Computed values

| Compound | Symmetry | System | Functional | Calculated smallest valence-to-conduction band gap at the same k-point [eV] | experimental value |
|---|---|---|---|---|---|
| Ca3SiO | Imma | -1% uniaxial strain along [100] | HSEsol | 0.524 | unstrained Ca3SiO (Imma): band gap 0.87 eV (powder, diffuse reflectance) |
| Ca6HfS8 | Fm-3m, cubic | - | DFT-r2SCAN | 2.698 | - |
| Kr | Fm-3m, cubic | - | rev-vdW-DF2 | 7.021 | Kr (solid, Fm-3m): band gap 11.7 eV (20 K, optical absorption) |
| M-Nb2O5 | - | uniaxial [110] strain of +2%, laterally clamped | DFT-r2SCAN | 2.493 | unstrained Nb2O5 (orthorhombic, Pbam): band gap 3.5 eV |